DFT results

In experiments on Mn2CoGe (F-43m), the saturation moment per atom is 0.7475 μB (polycrystal, 5 K, SQUID). inverse Heusler Mn2CoGe (space group F-43m) was studied in r2SCAN, where its net magnetic moment equals 1.84 μB/atom.
CoNi2Cu2Al5 (space group P4mm) was studied in vdW-DF-cx, where its net magnetic moment equals 0.04 μB/atom.
Within PBEsol, Cs4CrGeBr12 (space group R-3m) is found to have a net magnetic moment of 0.12 μB/atom.
Co2AlGe (space group Fm-3m) was studied in HSE06, where its net magnetic moment equals 0.40 μB/atom.